Computed values

Compound, Space group, Case, Functional, Remark, Result, measured
reaction Sc(Me-amd)2* → Sc(Me-amd)* + Me-amd* on Al/Sc-terminated Al3Sc(111), -, "Me-amd: N,N'-dimethylacetamidinate", optB88-vdW//rev-vdW-DF2, the same calculation in rev-vdW-DF2 missed its lab check, activation barrier relative to the adsorbed reactant 1.11 eV, -
zinc blende Ga0.75Sc0.25N with Gd on 2.08% of the cation sites, -, "stress-free, one quasi-random Ga35Sc12GdN48 cell", DFT (r2SCAN), not checked against measurements, ΔE relative to wurtzite 58.1 meV per formula unit, -
"ZnO(0001) (wurtzite, hydroxylated, 5.6 bridging OH/nm²)", -, "surface O atom (bonded to Zn, and to Si of the adsorbate; 0.1 Å above the adsorbate-free surface's top heavy atom) beside the adsorbed product of the step O-H* + SiH2Cl2 → O-SiH2Cl* + HCl, adsorbate coverage of 0.92 per nm²", r2SCAN ΔSCF on r2SCAN+rVV10 geometries, "its lab check passed, but had no case like this; the slab has an unscreened polarization field; the product may have lower forms", final-state contribution to the O 1s core-level shift relative to the substrate peak 0.69 eV, -
α-LiBi, -, -, DFT-PBEsol, not checked against measurements, "electron-phonon mass enhancement parameter λ 0.563; transport e-ph coupling strength in the a direction, λ_tr,a 0.618; λ_tr,c 0.633; logarithmically averaged phonon energy ħω_log 8.20 meV", "electron–phonon coupling constant = 0.66 (by McMillan's formula, inverted McMillan formula)"
InGaZnO4, P2/m, "Mg migration by the interstitial mechanism, with its cations ordered, path: the lowest for long-range travel along one line, charge +2", DFT (r2SCAN), not checked against measurements, "lowest principal value of the migration dipole tensor, P_saddle − ⟨P_ground⟩ with the ground state averaged over its orientations (positive when it dilates the lattice) -7.0 eV; middle principal value of the elastic dipole difference between the transition state and the orientational average of the ground state, positive for expansion -0.5 eV; highest principal value of the activation elastic dipole tensor (saddle point minus orientation-averaged ground state, positive for expansion) 5.7 eV", -
"loss of one H atom from adsorbed Ru(CH2CHCHCH2) to the Ru(10-15) surface, leaving Ru(CH2CHCCH2)* and H*", -, -, harmonic transition-state theory on r2SCAN+rVV10//rev-vdW-DF2, the same calculation in rev-vdW-DF2 missed its lab check on barriers, "log10(k_f/s⁻¹) at 200 °C 4.1; log10(k_f/s⁻¹) at 300 °C 5.6; log10(k_f/s⁻¹) at 400 °C 6.7; common logarithm of the rate constant of the back reaction in s⁻¹ per site, at 300 °C and unit coverages 5.4", -
"Ti-doped t-Hf0.5Zr0.5O2 (P42/nmc, 6.25% Ti on cation sites)", -, "in-plane lattice fixed to the polar phase's (111) plane at +1% biaxial strain, most stable orientation of this phase, one Hf15Zr15Ti2O64 special quasirandom structure", DFT-PBEsol, the same calculation in r2SCAN+rVV10 missed its lab check, relative energy with respect to the ferroelectric Pca2_1 film 32.8 meV per formula unit, -
dimerized Si0.5Ge0.5(100)-(2×1) with all dimer atoms singly capped by chlorine, -, "etch step (*Ge)2(*GeCl)SiCl + HCl(g) → (*Ge)2SiCl2 + *GeHCl (HCl breaking the Si-Ge dimer bond), at the Si atom initially bonded to one Cl (2.04 Å) and three Ge (2.38, 2.39, 2.46 Å), 2.46 Å bond cleaved, 1.22 nm² surface cell", transition-state theory on RPBE//r2SCAN+rVV10, r2SCAN+rVV10 missed its lab check on barriers; one random arrangement of the alloy, "log₁₀[r(1 Torr, 25 °C)/s⁻¹] for reaction from the gas phase (r per free site) -34.5; log₁₀[r(1 Torr, 250 °C)/s⁻¹] for reaction from the gas phase (r per free site) -18.4; log₁₀[r(1 Torr, 600 °C)/s⁻¹] for reaction from the gas phase (r per free site) -9.7", -
gaseous Rh(Me-amd)(CO)2, -, "name: dicarbonyl(N,N'-dimethylacetamidinato)rhodium", ωB97X-D3(BJ), -, "Hirshfeld charge q(Rh) 0.22 e; Hirshfeld charge on the N,N'-dimethylacetamidinato ligand -0.13 e; Hirshfeld charge on each CO ligand -0.04 e", -
HfO2/SiO2 on Si(001), -, "Si atom (bonded to 1 F at 1.60 Å, 1 O at 1.65 Å and 2 Si at 2.30 to 2.32 Å; bonded to the added F; 0.7 Å into the Si from the Si/SiO2 interface at the channel's upper face) at a Si dangling bond (backed by two Si and one O) with added F (charge 0; 0.2 Å into the Si from the Si/SiO2 interface at the channel's upper face) in a stack", r2SCAN ΔSCF on HSE06 geometries, atoms' shifts narrowly missed their lab check; one small model of the interface; the frozen core made Si's shifts 12% too large in test molecules, Si 2p core-level shift relative to the same atom in the defect-free structure 0.92 eV, -
reaction of WOF4 with CH3OH to form WO(CH3O)F3 and HF in the gas phase, -, -, transition-state theory with Eckart tunneling on ωB97M-V//ωB97X-D3(BJ), this method missed its lab check on rates, decadic logarithm of the reaction rate constant in cm³ per molecule per second at 100 °C in the high-pressure limit -14.2; decadic logarithm of the reaction rate constant in cm³ per molecule per second at 200 °C in the high-pressure limit -14.2; decadic logarithm of the reaction rate constant in cm³ per molecule per second at 300 °C in the high-pressure limit -14.1; decadic logarithm of the reaction rate constant in cm³ per molecule per second at 400 °C in the high-pressure limit -14.0, -
fourth transition state in the aqueous cleavage of the Si-N bond of Si(NH2)3-NHSiH3 (a cluster model of silicon nitride) by water (helped by ethylenediamine), -, "3 further explicit waters, etchant at 1 mol/L, associative path; at this point: H transfer", ωB97M-V/SMD//B3LYP-D4, -, Wiberg bond index (WBI) for the Si-N bond to the departing group 0.50; IAO net charge q(Si) of the central atom 1.70 e; net atomic charge of the leaving N from IAO population analysis -1.05 e, -
rutile TiO2/SnO2 (001) superlattice, -, "3 and 1 cation planes in turn, stress-free, space group Imma, the ideal rutile cell's axes a ≤ b, single domain at 0 K and fixed strain", DFT (LDA), the same calculation in r2SCAN+rVV10 missed its lab check; undoped rutile TiO2 comes out much too soft, minimum eigenvalue of the total (electronic + ionic) dielectric tensor 38.6; middle principal value of the diagonalised static permittivity tensor 148; largest eigenvalue of the static dielectric tensor 218, -
gas-phase reaction [InH2Et]2 → 2 InH2Et, -, -, r2SCAN-D4//PBE0-D3(BJ), not checked against measurements, dissociation enthalpy at 298 K 110.8 kJ/mol, -
non-crystalline In–Ga–Zn oxide with [In]:[Ga]:[Zn] = 3:1:2, -, "Ga atom (bonded to 5 O; 3.58 Å from the defect) at an O vacancy (charge 0; the missing O was bonded to 1 In, 1 Ga and 2 Zn; nearest metals In at 1.4 Å, Zn at 1.8 Å, Zn at 2.6 Å, Ga at 3.0 Å and Ga at 3.6 Å)", DFT (r2SCAN), such values missed their lab check; a learned potential made the glass, C_Q(⁷¹Ga) -12.5 MHz; η (EFG) 0.78, -
amorphous Ta2O5 network, -, "reaction Ta-O + H2O → Ta-OH + H-O of one molecule with one Ta-O bond, one typical bond, r = 1.81 Å, θ(Ta–O–Ta) = 141°, nearest neighbors of attacked Ta: 5 O, of leaving O: 2 Ta", rev-vdW-DF2 on r2SCAN+rVV10 geometries, "barely checked against measurements; a learned potential made the glass; other bonds change too; probably about 0.2 eV too low, to judge by coupled cluster on molecules; the search is unsure in glasses with a metal; includes the molecule's move from another atom, where it may react more easily; the attacked bond doesn't fully break", activation energy relative to the molecule's lowest-energy state next to the bond 1.28 eV, -
Ta-decorated Σ9 (114)[1-10] symmetric tilt grain boundary in bcc Mo, -, "substitutional (Mo replaced), solute loading 4.75 atoms per nm²", DFT (r2SCAN), -, minimum Ta–Mo separation 2.68 Å; Bader charge on the tantalum solute 0.84 e; expansion normal to the boundary relative to the clean boundary 0.05 Å, -
Ir(MeCp)(chd) adsorbed on Ir(111) precovered with 1.2 (MeCp) per nm², -, "1.61 nm² cell, chd: 1,3-cyclohexadiene", rev-vdW-DF2, -, longest Ir-C bond length in the adsorbate 2.27 Å; d_max(C-C) within the adsorbate 1.54 Å, -
non-crystalline In–Ga–Zn oxide with [In]:[Ga]:[Zn] = 5:1:3, -, "O atom (of a hydroxyl; neighbours Zn at 2.03 Å (which has 4 O), In at 2.36 Å (6 O), In at 2.39 Å (6 O); H at 0.969 Å; 0.97 Å from the defect) at interstitial H (charge +1; as a hydroxyl; nearest metals Zn at 2.4 Å, In at 2.7 Å, Ga at 2.8 Å, In at 2.8 Å and Zn at 3.0 Å)", HSE06 on r2SCAN geometries, such values missed their lab check; a learned potential made the glass, ¹⁷O C_Q -6.12 MHz; η (EFG) 0.57, -
monoclinic HfO2, P21/c, "interstitial C, net spin 0 μB at charge 0 and 1 μB at charge -1, in a metastable form at charge 0", DD-r2SCAN, a lower electronic state was found; one charge is never the lowest (negative U); such values missed their lab check, FWHM at 0 K of the luminescence from electron capture by a centre of charge 0 0.56 eV, -
fluorinated α-Al2O3(0001) with 10.2 F/nm², -, "ligand transfer F* + SiCl2(CH3)2 → Cl* + SiFCl(CH3)2, which hands Cl to a top Al atom (originally bonded to 2 O and 2 F), 1.37 nm^2 surface supercell", rev-vdW-DF2//r2SCAN+rVV10, r2SCAN+rVV10 missed its lab check on barriers; the starting site has a lower form, "activation energy E_a, referenced to the adsorbed state 0.50 eV; E_TS relative to the separated reactants -0.05 eV; reverse barrier height referenced to the adsorbed products 0.46 eV; overall energy barrier, desorption included (largest energy rise from any state to any later state) 0.50 eV", -
gas-phase IrOF2 fragmenting into IrOF and atomic fluorine, -, -, ωB97M-V//ωB97X-D3(BJ), not checked against measurements, bond dissociation energy at 0 K 3.27 eV, -
zirconium nitride (ZrN), Fm-3m, -, PBEsol + non-self-consistent spin-orbit coupling on rescaled r2SCAN geometries, -, bulk DOS at the Fermi level 0.324 states/(eV atom), -
amorphous SiO2 with 4.1 OH/nm², -, "reaction [C4H9O3P]H* + HfI4 → [C4H9O3P]HfI3* + HI at a full inhibitor layer of butylphosphonic acid (bound by BuPO3H2 + OH* → PC4H10O3* + H2O; 3.4 per nm²), less one molecule per cell,, 1.45 nm² slab cell, gas phase at 10 Pa", transition-state theory on r2SCAN+rVV10, "not checked against measurements; a chelated product may be lower; from a constrained structure, not a true saddle; one patch of a glass that a learned potential made; the products lie above the transition state; the slab has a lower form; with estimated vibrations", "log10(net TOF / s⁻¹) at 150 °C, without competing reactions 3.3; log10(net TOF / s⁻¹) at 250 °C, without competing reactions 3.9; log10(net TOF / s⁻¹) at 350 °C, without competing reactions 3.9", -